compound  symmetry  system  method  remark  result  experiment
ZrTi6N7  R-3m  at 5 GPa  PET-OMAD-S (machine-learned potential)  -  cell volume per atom 9 Å³ per atom  -
In3Sc4YN8  Pm  +1% biaxial strain in the (001) plane  MACE-MPA-0 (machine-learned potential)  -  E(ε) − E(0) 2.905 meV atom⁻¹; half-trace of the in-plane stress tensor (compression negative) 3.680 GPa  -
Ti3VSi2Ge2  Pmmm  -  PBEsol  -  calculated bandgap 0.0 eV  -
Ga4N3As  R3m  -  PBEsol  -  electronic density of states near the Fermi level (within about 0.2 eV) 0.142 states/eV per atom  -
SnPb4Se5  I4/mmm  -  MS2  doubtful: it includes the strain energy of another functional's geometry  enthalpy of formation -0.5 eV/atom  -
In3GaTe2Se2  F222  at 3 GPa  HSEsol  -  calculated bandgap 0.0 eV  -
zinc-blende gallium(III) nitride  -  -  RPBE+D3  -  shear modulus (VRH average) 93.01 GPa; Hill Young's modulus EH 238.1 GPa; elastic stiffness c11 251.7 GPa; elastic stiffness c12 144.6 GPa; elastic stiffness c44 134.6 GPa; Poisson's ratio νH in the Hill approximation 0.280  C11 285 GPa (4.7 K, picosecond acoustics); GaN (F-43m): Young's modulus 293 GPa (film, Berkovich nanoindentation), C12 149 GPa (film, 515 nm, 295 K, surface Brillouin scattering), C44 157.7 GPa (film, 515 nm, 295 K, surface Brillouin scattering); GaN (P63mc): shear modulus 123 GPa (isotropic average of measured elastic constants), Poisson's ratio 0.183 (298 K)
TiSiC2  R3m  -  PET-OMat-S (machine-learned potential)  -  enthalpy of formation -0.1 eV/atom  -
WC-type zirconium monotelluride  -  +1.5% biaxial strain in the (0001) plane, other dimensions held  PBE  without LO-TO splitting  highest phonon wavenumber at q = 0 (without LO–TO splitting) 193 cm-1  -
VTaO5  Pm  -  PBE  -  cell volume per atom 13 Å³ per atom  VTaO5 (Pnma): volume 16.19 Å³/atom (diffraction)
Mn3Si (trimanganese silicide)  Pm-3m  on the lattice of Ni3Si  PBEsol  -  average nearest-neighbor distance ⟨dNN⟩ 2.448 Å; mean distance between the manganese site and the 12 closest atoms 2.448 Å  -
In3SbTe6  R3m  on the lattice of Bi3SbTe6  vdW-DF-cx  -  electronic density of states near the Fermi level (within about 0.2 eV) 0.327 states/eV per atom  -